First-principles data

With DFT (PBE), we obtain for Pd₈V₄Sm₄C (space group No. 123) an a-axis length of 4.156 Å and a lattice parameter c of 17.84 Å. Calculations on TiMoCoAl5 (space group P4/mmm) (+1.5% uniaxial strain along [100]) with SevenNet-l3i5 (machine-learned potential) yield an elastic strain energy of 0.045 meV/atom and a uniaxial stress (tension positive) of 0.073 GPa. With DFT (PBE), we obtain for Ni₂SO (space group No. 123) (remark: doubtful) a B_0 of 162 GPa. With DFT (PBEsol), we obtain for Al₅BAs₆ (space group No. 156) a B_0 of 76 GPa. With PBE+rVV10L, we obtain for ordered In₀.₅Ga₀.₅S (space group No. 187) (under biaxial strain of -1% in the (0001) plane) a hole effective mass (harmonic mean over directions) of 0.377 m0. With PET-OMAD-S (machine-learned potential), we obtain for CsKPdBr4 (space group Pmmm) (remark: without LO-TO splitting) an ω_max(Γ) of 255 cm^-1. Calculations on Sr₄Cl₅F₃ (space group No. 215) with r2SCAN meta-GGA yield a m_e* of 0.46 m0. With DFT (PBE), we obtain for NbTiC₂ (space group No. 123) (remark: doubtful: it includes the strain energy of another functional's geometry) a formation enthalpy of -0.77 eV atom⁻¹. With LDA (VWN), we obtain for Ti₃NbSi₄ (space group No. 47) a density of electronic states g(E) within roughly 0.2 eV on either side of the Fermi level of 0.590 states/eV per atom. With PBE+U, we obtain for VCu₃Rb₂F₁₀ (space group No. 12) a magnetic moment of 0.25 μ_B/atom. With DFT (PBEsol), we obtain for In₃AgAu (space group No. 5) a volumetric mass density of 9.564 g cm⁻³, a mean nearest-neighbour (NN) spacing of 2.758 Å, an a-axis length of 6.034 Å, a lattice constant b of 12.85 Å, a lattice parameter c of 5.991 Å and an angle β between the conventional lattice vectors a and c of 103.9 degrees. With DFT (PBEsol), we obtain for MgHgS2 (space group P-4m2) (-2.4% biaxial strain in the (001) plane) (remark: without LO-TO splitting) an ω_max(Γ) of 349 cm^-1. With SCAN, we obtain for ReSnO₅ (space group No. 38) a largest atomic spin magnetic moment of 0.000 Bohr magnetons. With PET-MAD-S 1.6 (machine-learned potential), we obtain for Pb₂CdSeTe₂ (space group No. 156) a volume per atom of 40.2 A^3/atom. Calculations on a sheet of InBiSe₃ with DFT-LDA (remark: without LO-TO splitting) yield an ω_max(Γ) of 204 cm^-1. With r2SCAN meta-GGA, we obtain for MoNbC₂ (space group No. 25) (under biaxial strain of +1% in the (001) plane) a distance from carbon to the furthest atom in its first coordination sphere of 2.276 Å and a perpendicular strain ε_⊥ along the (001) normal of -0.670 %. With DFT (PBE), we obtain for ZrTaSiGe (space group Pmn21) a theoretical band-gap energy of 0.00 eV. Calculations on ordered In₀.₇₅Ga₀.₂₅P₀.₅As₀.₅ (space group No. 8) (under biaxial strain of -1.6% in the (010) plane) with PBE+D3 (remark: doubtful: the gap is so narrow that the bands may be crossed or inverted) yield a theoretical minimum direct band gap of 0.119 eV. Calculations on CdSnO2 (space group I4mm) (on the lattice of CuSnO2) with CHGNet 0.3.0 (machine-learned potential) (remark: doubtful: it relaxed to a cell whose proportions differ from the given one's by over 8%) yield a second-order elastic constant C11 of 96.16 GPa, a second-order elastic constant C12 of 69.69 GPa, a second-order elastic constant C13 of 66.91 GPa, a second-order elastic constant C33 of 155.7 GPa and a second-order elastic constant C44 of -17.42 GPa. Calculations on L10 PtFe (space group P4/mmm) (at 3 GPa) with DFT (PBEsol) yield a magnetic moment of 0.00 μ_B/atom. Experimentally, PtFe (P4/mmm) at ambient pressure has a net moment of 1.7 μB/atom. With r2SCAN meta-GGA, we obtain for Re₂Si (space group No. 194) (in the unit cell of Fe₂Si) a density of electronic states g(E) within roughly 0.2 eV on either side of the Fermi level of 0.799 states/eV per atom. Calculations on V4Ni4GaSi3 (space group P-43m) with MACE-MPA-0 (machine-learned potential) yield a formation enthalpy of -0.27 eV atom⁻¹. Calculations on Fe5ZnO8 (space group F-43m) (+2.4% uniaxial strain along [110]) with DFT (PBE) yield a magnetic moment of 1.00 μ_B/atom. Experimentally, unstrained Zn0.5Fe2.5O4 (alloy, spinel, Fd-3m) has a saturation moment per atom of 0.829 μB. With DFT (PBEsol), we obtain for ordered AlSe₀.₂₅S₀.₇₅ (space group No. 6) a speed of sound (shear waves, polycrystal) of 2.454 km s⁻¹ and a Θ_D (elastic) of 284.7 K. Calculations on CsCl-type AlFe (under biaxial strain of +1.2% in the (001) plane) with DFT (PBEsol) yield a volume per atom of 11.7 A^3/atom. Experiment gives unstrained AlFe (Pm-3m) a volume of 12.32 Å³/atom (diffraction). Calculations on hcp Tm (space group No. 194) (under biaxial strain of +1.5% in the (0001) plane) with DFT-LDA yield a volume per atom of 28.9 A^3/atom. In the lab, unstrained Tm (P63/mmc) shows a volume of 30.27 Å³/atom (diffraction). With HSE06 hybrid DFT, we obtain for ordered Sn₀.₅Si₀.₅O₂ (space group No. 65) (under biaxial strain of -1.5% in the (001) plane) a theoretical band-gap energy of 4.29 eV. Calculations on Ni₂FeCrP₂ (space group No. 189) with DFT (PBE) yield a formation enthalpy of -0.50 eV atom⁻¹. With DFT (PBE), we obtain for monoclinic NaOH (remark: doubtful) a lattice parameter c of 5.977 Å and a mean nearest-neighbour (NN) spacing of 1.426 Å. With PBE+SOC, we obtain for PbSiO3 (space group Pm-3m) a m_e* of 0.28 m0. Calculations on 19H-SiC (under biaxial strain of +1% in the (10-10) plane) with DFT (PBE) yield a volume per atom of 10.7 A^3/atom. In experiments on unstrained SiC (P3m1), the volume is 10.34 Å³/atom (diffraction). Calculations on CoMgGeO₄ (space group No. 74) (under biaxial strain of -0.5% in the (010) plane) with HSE06 hybrid DFT yield a magnetic moment of 0.00 μ_B/atom.